1. Mn3Ir in P63/mmc, (20-21) surface: r²SCAN surface energy γ 1.90 J/m^2
2. Tm$_{3}$GaN(110) slab in No. 221: r²SCAN work function 2.85 eV
3. InCrF$_{6}$ in No. 148: Boltzmann equation in the hybrid HSE06 (remark: without scattering by spins) κ$_{L}$ anisotropy (max/min) at room temperature from the HSE06 phonon BTE 1.44, lowest directional lattice thermal conductivity at room temperature from the Boltzmann transport equation with HSE06 3.76 W/(m·K), κ$_{l}$,avg (HSE06, T = 300 K) 4.31 W/(m·K)
4. Zr$_{2}$NiGa$_{3}$(31$\bar{2}$) slab in No. 8, no spin: r²SCAN surface energy γ 1.64 J/m^2
5. L12 YPt$_{3}$(221) slab in No. 221: r²SCAN surface energy γ 1.87 J/m^2
6. orthorhombic MgSiN$_{2}$: Boltzmann equation in r²SCAN fractional contribution of intermode tunnelling to κ$_{ph}$ at room temperature from the phonon Boltzmann equation in r2SCAN 0.53 %, r2SCAN Boltzmann-transport lattice thermal conductivity anisotropy (highest/lowest direction) at room temperature 1.13, lattice contribution to the thermal conductivity along the least conducting axis at room temperature, calculated by solving the BTE with the r²SCAN functional 53.59 W/(m·K), average phonon linewidth-to-frequency ratio at room temperature from the Boltzmann transport equation with r2SCAN 0.41 %, Tr(κ$_{L}$)/3 (r2SCAN, T = 300 K) 58.22 W/(m·K) [experiment: thermal conductivity 23 W/(m K) (polycrystal, 300 K)]
7. Cs$_{2}$VF$_{6}$ in No. 63: r²SCAN+U bulk modulus B$_{0}$ 27 GPa
8. Tl$_{2}$Ag$_{2}$GeTe$_{4}$ in No. 13: r²SCAN+rVV10 volume 29.7 A^3/atom
9. TiW$_{2}$Re in No. 216: r²SCAN ΔE$_{f}$ -0.24 eV per atom
10. LiGaSi$_{2}$O$_{6}$ clinopyroxene in No. 15: HSE theoretical band gap E$_{g}$ 6.59 eV
11. Cu$_{3}$Au$_{7}$ in No. 123: GGA-PBEsol volume 15.3 A^3/atom
12. Zr$_{32}$C$_{31}$ in No. 221: r²SCAN bulk modulus B$_{0}$ 224 GPa
13. Ba$_{3}$Fe$_{2}$TeO$_{9}$ in No. 186: r²SCAN+U theoretical band gap E$_{g}$ 2.84 eV
14. PrNi$_{2}$Sn$_{2}$(105) slab in No. 139, no spin: r²SCAN+rVV10 work function 3.77 eV
15. MnFeGaO$_{4}$ in No. 74, temperature: 300: Boltzmann equation in PET-OMat, on a structure that the potential relaxed and DFT didn't (remark: without scattering by spins) average lattice thermal conductivity at room temperature from the Boltzmann transport equation with a machine-learned potential 12.10 W/(m·K), BTE-calculated κ$_{latt}$ in the direction of easiest heat flow at room temperature (ML interatomic potential) 12.54 W/(m·K), lattice contribution to the thermal conductivity at room temperature, minimized over direction (Boltzmann equation, ML interatomic potential) 11.52 W/(m·K), κ$_{L}$,max/κ$_{L}$,min at room temperature (MLIP, BTE) 1.09, average lattice thermal conductivity without isotope scattering at room temperature from the Boltzmann transport equation with a machine-learned interatomic potential 12.14 W/(m·K), a-axis lattice thermal conductivity at room temperature (BTE, machine-learned potential) 11.52 W/(m·K)
16. CuCo$_{4}$GaSe$_{8}$ in No. 216: r²SCAN volume 18.3 A^3/atom